Co2Ni7 in P-31m, No. 162 / OFR2 / energy of formation: 0.0 eV/atom
rock-salt CdS / r2SCAN / theoretical smallest direct gap: 2.352 eV; vs observed: CdS (wurtzite, P63mc): band gap = 2.5 eV
La2S2Se in R-3m, No. 166 / rev-vdW-DF2 / density: 4.601 g/cm³ / mean distance to the nearest neighbour: 2.849 Å / lattice constant a: 4.366 Å / lattice constant c: 27.61 Å / mean distance from the La site to its 6 nearest neighbours: 2.974 Å
CsAu2PO4 in I-42m, No. 121 / r2SCAN / onset of strong absorption (10 per μm): 2.607 eV / reflectance at 589 nm: 15.70 % / refractive index at 589 nm: 2.291 / extinction coefficient at 589 nm: 0.199 / refractive index at 193 nm: 2.118 / extinction coefficient at 193 nm: 0.794
Zn6SSe2Te3 in Pm, No. 6 / LDA / mean electron mass: 0.09 m_e
B6NP5 in Pmm2 / PET-MAD-S 1.6 (machine-learned potential) / volume: 11 Å³/atom
Be2Mg3Se2Te3 in R3m, No. 160, +2% biaxial strain parallel to (0001) / HSE06 / mean electron mass: 0.25 m_e
La2NiCdO6 in R-3, No. 148, 57% unlike-species pairs, R-3 ordering / PBEsol / volume: 12 Å³/atom
SiO2 in P212121, -0.5% biaxial strain in the (001) plane / PBEsol / lattice constant a: 7.000 Å / lattice constant b: 7.099 Å / lattice constant c: 7.131 Å / density: 2.252 g/cm³ / mean distance to the nearest neighbour: 1.620 Å / shortest distance from O to its first shell of neighbours: 1.620 Å; vs observed: SiO2 (P212121): a = 7.09, b = 7.22, c = 7.3 Å (diffraction, on the paper's own axes); unstrained SiO2 (β-tridymite, P212121): density = 2.239 g/cm³ (428 K)
Ba2Si3O8 in P2_1, No. 4, -0.75% biaxial strain parallel to (001) / r2SCAN / volume: 16 Å³/atom; vs observed: unstrained Ba2Si3O8 (P21): volume = 15.67 Å³/atom (diffraction)
YTi2Al4 in I4/mmm, No. 139 / SOGGA / energy of formation: -0.4 eV/atom
ordered In0.2Ga0.8P0.4As0.6 in Imm2, No. 44, -1.5% biaxial strain parallel to (001) / HSE06 / lattice constant a: 3.944 Å / lattice constant b: 3.952 Å / lattice constant c: 28.83 Å / density: 5.029 g/cm³ / mean distance to the nearest neighbour: 2.424 Å / shortest distance from Ga to its first shell of neighbours: 2.378 Å
ZrTaCSn in P3m1, No. 156 / OFR2 / density of states within about 0.4 eV of the Fermi level: 0.448 states/eV per atom
Mg2GaAl3O8 in R3m, -1.2% biaxial strain in the (10-10) plane / GW (G₀W₀@r²SCAN) / theoretical smallest direct gap: 6.800 eV
MgBeSnPbAs4 in C2 / HSE06 / theoretical smallest direct gap: 0.706 eV
Hf4SnS9Se in P3m1, No. 156 / HSE06+D3 / volume: 23 Å³/atom
Ba2RuFeO6 in Fm-3m, No. 225 / WC / density of states within about 0.2 eV of the Fermi level: 0.725 states/eV per atom / spin polarisation near the Fermi level: 57.57 % / largest spin moment on one atom: 3.630 μB
MgSiO3 in P2_1/c, No. 14, under biaxial strain of +3% in the (100) plane, other dimensions fixed / DD-PBE0 / theoretical band gap: 8.4 eV; vs observed: unstrained MgSiO3 (enstatite, Pbca): band gap = 8.8 eV (300 K, normal-incidence specular reflectance)
GaAl2Sb3 in P3m1, No. 156 / PBEsol / volume: 29 Å³/atom
OsNi12Ga3 in P4/mmm, No. 123 / MACE-MPA-0 (machine-learned potential) / volume: 12 Å³/atom
IrCo2NiGe4 in Pm, No. 6 / WC / density of states within about 0.2 eV of the Fermi level: 0.471 states/eV per atom
Ba2Sr4N3H3 in C2/m, +1% biaxial strain in the (010) plane / HSE06 / lattice constant a: 6.612 Å / lattice constant b: 11.33 Å / lattice constant c: 6.738 Å / density: 4.409 g/cm³ / mean distance to the nearest neighbour: 2.636 Å / shortest distance from N to its first shell of neighbours: 2.550 Å
MnTeS2 in R-3m, No. 166, +1% biaxial strain parallel to (0001) / HSE06 / net moment: 1.0 μB/atom
Rh3Pt2Ni in P3m1 / LDA (remark: not the ground state; doubtful: it includes the strain energy of another functional's geometry) / energy of formation: 0.1 eV/atom